* Cs2Ge2Cl3Br3 (Cm): DFT-HSE06 calculated smallest direct gap 0.725 eV
* In3AlP4 (R3m), +2% biaxial strain in the (0001) plane: DFT (LDA) calculated smallest direct gap 0.754 eV; vs observed: In3AlP4 (alloy, P63mc): band gap = 2.05 eV (nanostructure, 300 K, cathodoluminescence)
* Bi3SbSe3Te3 (Cm): PBE0 calculated smallest direct gap 0.949 eV
* SrHfO3 (R3m): DFT-PBEsol calculated smallest direct gap 4.013 eV; vs observed: SrHfO3 (Pnma): band gap = 6.1 eV (film, spectroscopic ellipsometry)